Simulation summary

Fe12 Li11 Mg1 S12 Se12 (space group C2) by r2SCAN+rVV10 -> atomic volume 21.1 Å³ per atom
bismuth selenide (Bi2Se3) (space group Fddd) by r2SCAN+rVV10 -> atomic volume 30.7 Å³ per atom [experiment: Bi2Se3 (R-3m): volume = 28.38 Å³/atom (diffraction)]
Ba2 O3 (space group C2/m) by r²SCAN -> atomic volume 18.6 Å³ per atom
Al1 F4 S1 Sm1 (space group C2/m) by r2SCAN+rVV10 -> atomic volume 13.8 Å³ per atom
Pt3 Si1 Y2 (space group Pc) by r²SCAN -> atomic volume 19.3 Å³ per atom
S3 Se3 Tm1 Y3 (space group I213) by r²SCAN -> atomic volume 26.9 Å³ per atom
Zr3Os4Zn (space group Im-3m) by r²SCAN -> atomic volume 16.5 Å³ per atom
La1 N3 Yb2 (space group P63/mmc) by r²SCAN -> atomic volume 15.0 Å³ per atom
Ge5 O1 Se4 (space group P-3) by r2SCAN+rVV10 -> atomic volume 22.3 Å³ per atom
Hg2ZnSe2Br2 (space group C2) by r²SCAN -> atomic volume 30.8 Å³ per atom
Hf2Sb (space group Pnnm) by r²SCAN -> atomic volume 22.3 Å³ per atom
Ga1 La2 Sc1 (space group I4/mmm) by r²SCAN -> atomic volume 30.6 Å³ per atom